{"compound": "Ruddlesden–Popper Li₂La₂Ti₃O₁₀", "system": "P = 8 GPa", "measured": "Li2La2Ti3O10 (I4/mmm) at ambient pressure: band gap = 3.64 eV (powder)", "method": "DFT-PBEsol", "calculated smallest direct gap [eV]": 2.108}
{"compound": "Al₃PSb₂", "space_group": "I-4m2", "method": "RPBE", "calculated smallest direct gap [eV]": 0.873}
{"compound": "GaScB₂N₄", "space_group": "Cm", "system": "at the lattice parameters of GaAlB₂N₄", "method": "PBE0", "calculated smallest direct gap [eV]": 4.693}
{"compound": "ScTeCl", "system": "ultrathin sheet, uniaxially strained in-plane by +3.6%, normal to a shortest lattice vector", "method": "DFT-HSE06", "calculated smallest direct gap [eV]": 3.202}
{"compound": "RbCaInP₂ (rubidium calcium indium phosphide)", "space_group": "P-4m2", "system": "+2.4% (001) biaxial strain, out-of-plane dimension fixed", "method": "GW (G0W0 from PBE)", "calculated smallest direct gap [eV]": 1.493}
{"compound": "Sc₂YAl₂N₅ (scandium yttrium aluminum nitride)", "space_group": "C2/m", "method": "DFT-PBE", "calculated smallest direct gap [eV]": 1.566}
{"compound": "AlB₃Sb₄", "space_group": "P-43m", "system": "[001]–[110] shear strain: +4.5%", "method": "B3PW91", "remark": "doubtful: the step to a band edge, which was taken from another method's bands, may not hold here", "calculated smallest direct gap [eV]": 0.668}
{"compound": "anatase-type SnO2", "space_group": "I41/amd", "system": "+3% uniaxial strain along [001], other dimensions held", "measured": "unstrained SnO2 (tetragonal, P42/mnm): band gap = 3.54 eV (300 K)", "method": "GW (G0W0 from PBE)", "calculated smallest direct gap [eV]": 3.360}
{"compound": "InGaSe₂ (indium gallium selenide)", "space_group": "P-3m1", "method": "DFT-HSE06", "calculated smallest direct gap [eV]": 1.223}
{"compound": "zinc telluride", "space_group": "F-43m", "measured": "band gap = 2.39 eV (2 K)", "method": "DFT-PBEsol", "calculated smallest direct gap [eV]": 1.377}
{"compound": "HGaO₂", "space_group": "Pnnm", "measured": "HGaO2 (Pnma): band gap = 4.9 eV (nanostructure, UV-vis absorption)", "method": "DFT-PBEsol", "calculated smallest direct gap [eV]": 3.545}
{"compound": "In₃GaSe₂S₂", "space_group": "P3m1", "system": "+3% (0001) biaxial strain, out-of-plane dimension fixed", "method": "HSE06@PBE", "calculated smallest direct gap [eV]": 0.800}
{"compound": "SnC₂Si₉", "space_group": "P3", "system": "(0001)-plane biaxial strain: -1%", "method": "HSE06@PBE", "calculated smallest direct gap [eV]": 1.748}
{"compound": "Cu₂ScAlO₄ (copper scandium aluminum oxide)", "space_group": "P-3m1", "system": "at the lattice parameters of Cu₂GaAlO₄", "method": "DFT-HSE06", "calculated smallest direct gap [eV]": 3.334}
{"compound": "GaAlO₃ (gallium aluminum oxide)", "space_group": "R3c", "system": "P = 5 GPa", "measured": "GaAlO3 (alloy, R-3c): band gap = 6.45 eV (film, XPS energy-loss onset)", "method": "DFT-PBEsol", "calculated smallest direct gap [eV]": 4.202}
{"compound": "Cd₂AgBiO₄ (cadmium silver bismuth oxide)", "space_group": "Pmc2₁", "method": "DFT-PBEsol", "calculated smallest direct gap [eV]": 0.972}